First-principles data

[rev-vdW-DF2] Sn2Ta2TiSe10 (P3m1, No. 156): density of states N(E) averaged over approximately EF ± 0.4 eV = 0.354 states/eV per atom
[vdW-DF-cx] MoReS4 (R3m, No. 160), 3 GPa: cell volume per atom = 16.5 Å3/atom
[LAK] MnPd (Pm-3m, No. 221) (remark: not the ground state): cell volume per atom = 16.0 Å3/atom [measured: volume = 15.63 Å³/atom (diffraction)]
[PBE+D3(BJ)] ordered HfSe0.5Te1.5 (P3m1, No. 156), at the lattice parameters of W2SeTe3: average nearest-neighbor distance = 2.768 Å, average nearest-neighbor distance at the 6-coordinate Hf site = 2.792 Å
[DFT-LDA] La2FeTiS6 (Fm-3m, No. 225) (remark: doubtful: it includes the strain energy of another functional's geometry): formation energy from the elements = -1.56 eV atom⁻¹
[GFN1-xTB (tight binding)] NaAg4Br5 (C2/m, No. 12): calculated lowest direct bandgap = 2.207 eV
[GGA-PBE] H4MnO2BrCl (Cm, No. 8), uniaxial strain ε = +0.5% along [010]: largest single-site spin moment (m_max) = 4.117 Bohr magnetons
[PET-OMat-S (machine-learned potential)] Ge2SnN4 (Cc, No. 9): cell volume per atom = 12.9 Å3/atom
[MACE-MPA-0 (machine-learned potential)] ZnIn2GeO6 (P-6m2, No. 187): cell volume per atom = 12.5 Å3/atom
[GGA-PBE] ordered Ga0.5In0.5Sb (Cm, No. 8): formation energy from the elements = 0.02 eV atom⁻¹
[r²SCAN+rVV10] ScBN2 (P-6m2), on the lattice of AlBN2: density of states N(E) averaged over approximately EF ± 0.2 eV = 0.362 states/eV per atom, average vF = 2.637 10⁵ m/s
[GFN1-xTB (tight binding)] InGa2P2As (Imm2, No. 44), uniaxial strain ε = -1.2% along [100]: cell volume per atom = 23.6 Å3/atom
[r²SCAN] CdSb2SnS6, atomically thin sheet: electron affinity (EA) = 4.71 eV
[PBE+D3] Ruddlesden-Popper distrontium stannate (I4/mmm, No. 139), biaxially strained by -2% in the (100) plane: calculated band gap Eg = 3.08 eV [measured: unstrained Sr2SnO4 (Cmce): optical gap = 4.6 eV (roughly, at an unstated temperature, by optical absorption)]
[DFT-LDA] MnNiSe2 (R3m, No. 160): calculated band gap Eg = 0.00 eV
[r²SCAN] WN (tungsten mononitride) (P6_3/mmc, No. 194), biaxially strained by -1.5% in the (0001) plane: cell volume per atom = 9.9 Å3/atom [measured: unstrained WN (P-6m2): volume = 10.23 Å³/atom (diffraction)]
[rev-vdW-DF2] TiReSe4 (P-6m2, No. 187): theoretical density = 7.220 g/cc, average nearest-neighbor distance = 2.546 Å, lattice parameter a = 3.429 Å, c = 12.42 Å, average nearest-neighbor distance at the 6-coordinate Ti site = 2.561 Å
[GGA-PBE] rock-salt zirconium(III) nitride, biaxially strained by +3% in the (001) plane, cell otherwise fixed: density of states N(E) averaged over approximately EF ± 0.2 eV = 0.359 states/eV per atom, average vF = 9.483 10⁵ m/s, energy difference ΔE with respect to the unstrained lattice = 38.09 meV atom⁻¹, ⟨σ∥⟩ (tension positive) = 15.53 GPa
[GGA-PBEsol] zinc-blende aluminium arsenide: cell volume per atom = 23.0 Å3/atom [measured: volume = 22.67 Å³/atom (diffraction)]
[GGA-PBE] Ag3NbSe4 (P-43m): static dielectric constant ε0 = 6.0
[HSE06@PBE] ordered GaTe0.5Se0.5, atomically thin sheet, +2% in-plane uniaxial strain perpendicular to the shortest lattice vector, other dimensions fixed: calculated band gap Eg = 1.85 eV
[GW (G₀W₀@PBE)] wurtzite zinc monoxide (P6_3mc, No. 186), [0001]–[11-20] shear strain: +3.6%: calculated lowest direct bandgap = 1.598 eV [measured: unstrained ZnO (wurtzite, P63mc): band gap = 3.2 eV]
[GGA-PBE] rock-salt barium monoselenide (Fm-3m, No. 225): cell volume per atom = 37.1 Å3/atom [measured: volume = 35.94 Å³/atom (diffraction)]
[rSCAN] TiNbO4 (I-4m2, No. 119), biaxially strained by -1.2% in the (001) plane: density of states N(E) averaged over approximately EF ± 0.2 eV = 0.447 states/eV per atom, spin polarisation of the electronic states near the Fermi level = 77.46 %, largest single-site spin moment (m_max) = 0.465 Bohr magnetons
[PET-MAD-S 1.6 (machine-learned potential)] CaGa5 (F-43m), at 1 GPa: cell volume per atom = 19.3 Å3/atom
[GGA-PBE] ZrTa2N3 (C2/m), +1.5% uniaxial strain along [001], other dimensions held: density of states N(E) averaged over approximately EF ± 0.4 eV = 0.400 states/eV per atom, energy difference ΔE with respect to the unstrained lattice = 3.650 meV atom⁻¹, longitudinal stress in uniaxial tension (+) or compression (−) = 7.007 GPa
[r²SCAN] Ba2Cu3As2O2 (I4/mmm): calculated band gap Eg = 0.00 eV
[PET-OMat-S (machine-learned potential)] SrCr2As2 (I4/mmm, No. 139), +3.6% uniaxial deformation along [001], cell otherwise fixed (remark: doubtful: it relaxed to a cell whose proportions differ from the given one's by over 8%): energy difference ΔE with respect to the unstrained lattice = 5.125 meV atom⁻¹, longitudinal stress in uniaxial tension (+) or compression (−) = 2.231 GPa
[GGA-PBE] Li4CaB2O6 (Pnnm, No. 58), biaxially strained by +3% in the (100) plane: cell volume per atom = 10.6 Å3/atom
[vdW-DF-C09] FeCr2S2Se2 (C2/m, No. 12), biaxially strained by +1.6% in the (001) plane: density of states N(E) averaged over approximately EF ± 0.2 eV = 0.543 states/eV per atom, spin polarisation of the electronic states near the Fermi level = 86.86 %, largest single-site spin moment (m_max) = 3.053 Bohr magnetons
[GGA-PBEsol] TaNb3AsP3 (Cm, No. 8), biaxially strained by +3% in the (001) plane: calculated band gap Eg = 0.00 eV
[SevenNet-0 (machine-learned potential)] PtPd4NiSi3 (Pm, No. 6) (remark: doubtful: it relaxed to a cell whose proportions differ from the given one's by over 8%): formation energy from the elements = -0.61 eV atom⁻¹